Calculated properties

Bi2ScAlO6 (P4/mmm), at 6 GPa / PBE (remark: doubtful) / hole mass (harmonic mean over directions): 1.424 m_e
SnSi2C3 (P3m1) / optB88-vdW / hole mass (harmonic mean over directions): 0.502 m_e
hexagonal B6N5Sb (P-62m) / GFN1-xTB (tight binding) (remark: doubtful: the gap is so narrow that the bands may be inverted) / hole mass (harmonic mean over directions): 0.147 m_e
monoclinic Ba2SrTi3O9 (Pm), +1.2% biaxial strain in the (001) plane / r2SCAN+rVV10 (remark: doubtful) / hole mass (harmonic mean over directions): 1.228 m_e
KInTe2 (I4/mcm), on the lattice of TlInTe2 / PBEsol / hole mass (harmonic mean over directions): 0.537 m_e
SbFeO2F2 (C2/c) / r2SCAN (remark: doubtful) / hole mass (harmonic mean over directions): 1.301 m_e
Ga2SeS (P-6m2), -2.4% uniaxial strain along [1-100], other dimensions held / PBE+D3(BJ) / hole mass (harmonic mean over directions): 0.305 m_e / energy relative to the unstrained cell: 4.726 meV/atom / uniaxial stress, positive in tension: -2.578 GPa
monoclinic MgHg3Ge2Se8 (C2) / r2SCAN (remark: doubtful) / hole mass (harmonic mean over directions): 0.298 m_e
monoclinic GaAl2N3 (Cm), +1% biaxial strain in the (001) plane / PBE / hole mass (harmonic mean over directions): 0.617 m_e / energy relative to the unstrained cell: 2.410 meV/atom / mean in-plane stress, positive in tension: 3.575 GPa
orthorhombic WGeO4 (Pnna), +1% biaxial strain in the (010) plane / r2SCAN (remark: doubtful) / hole mass (harmonic mean over directions): 3.332 m_e
rhombohedral Li2NbBiO6 (R3) / PBEsol / hole mass (harmonic mean over directions): 2.066 m_e
monoclinic TlAg3Se2 (C2/m), -2.4% biaxial strain in the (001) plane, other dimensions held / r2SCAN (remark: doubtful) / hole mass (harmonic mean over directions): 0.471 m_e
monoclinic TiSiC2 (Cm), at 1.5 GPa / PBE / hole mass (harmonic mean over directions): 0.853 m_e
orthorhombic HfSiO4 (Ima2), at 3 GPa / r2SCAN (remark: doubtful) / hole mass (harmonic mean over directions): 2.249 m_e
vacancy-ordered double perovskite Cs2TeCl6, -1.5% uniaxial strain along [110] / LDA (remark: doubtful) / hole mass (harmonic mean over directions): 1.520 m_e
W3MoS7Te, two-dimensional structure, +2.4% biaxial strain in its plane / PW91 / hole mass (harmonic mean over directions): 1.743 m_e
orthorhombic CsPbBr3 (Pnma), +2% uniaxial strain along [100] / PBEsol / hole mass (harmonic mean over directions): 1.444 m_e / energy relative to the unstrained cell: 0.468 meV/atom / uniaxial stress, positive in tension: 0.211 GPa; vs measured: unstrained CsPbBr3 (Pnma): hole mass = 0.24 m_e (single crystal, angle-resolved photoelectron spectroscopy)
monoclinic Na5LiF6 (C2/m), -0.5% uniaxial strain along [100] / PBE (remark: doubtful) / hole mass (harmonic mean over directions): 2.590 m_e
HgZn3S4 (P3m1), +1.5% biaxial strain in the (0001) plane / PBE / hole mass (harmonic mean over directions): 0.397 m_e / energy relative to the unstrained cell: 3.284 meV/atom / mean in-plane stress, positive in tension: 1.692 GPa
HfSnO4 (P4/nbm) / PBEsol (remark: doubtful) / hole mass (harmonic mean over directions): 1.714 m_e
monoclinic SnGe7S2Se6 (Pm), +1.6% biaxial strain in the (001) plane, other dimensions held / PBEsol / hole mass (harmonic mean over directions): 0.590 m_e
In3GaTeSe3 (Cm), -1% uniaxial strain along [001] / LDA (remark: doubtful: the gap is so narrow that the bands may be inverted) / hole mass (harmonic mean over directions): 0.084 m_e
hexagonal In2GaAlO6 (P-6m2) / PBEsol / hole mass (harmonic mean over directions): 1.792 m_e
MoBr6 (Im-3m) / r2SCAN / hole mass (harmonic mean over directions): 2.436 m_e
trigonal In3Ga2AlN6 (P3m1), +3% shear strain between [11-20] and [1-100] / PBEsol (remark: doubtful: the differences between the cells may be largely numerical noise or rounding) / hole mass (harmonic mean over directions): 0.228 m_e
Ruddlesden-Popper Sr2ZrO4 (I4/mmm) / PBE / hole mass (harmonic mean over directions): 1.529 m_e
Ga2AlAs3 (P3m1) / r2SCAN / hole mass (harmonic mean over directions): 0.162 m_e
Al2SeS (P-6m2), +4.5% biaxial strain in the (0001) plane, other dimensions held / PBEsol+D3(BJ) / hole mass (harmonic mean over directions): 0.442 m_e / energy relative to the unstrained cell: 33.52 meV/atom / mean in-plane stress, positive in tension: 5.119 GPa
W3MoSe8 (Pmm2), +3% uniaxial strain along [010] / PBE+D3(BJ) / hole mass (harmonic mean over directions): 0.996 m_e / energy relative to the unstrained cell: 2.862 meV/atom / uniaxial stress, positive in tension: 1.511 GPa
Sn7ZnO8 (Cm), -1% uniaxial strain along [100] / rev-vdW-DF2 / hole mass (harmonic mean over directions): 2.453 m_e / energy relative to the unstrained cell: 0.241 meV/atom / uniaxial stress, positive in tension: -0.196 GPa
MgIr2O4 (Fd-3m), +2% biaxial strain in the (001) plane / PBEsol (remark: doubtful) / hole mass (harmonic mean over directions): 4.180 m_e
tetragonal Pb2AlTaO6 (P4/mmm), -1% biaxial strain in the (001) plane / GLLB-SC (remark: doubtful) / hole mass (harmonic mean over directions): 0.682 m_e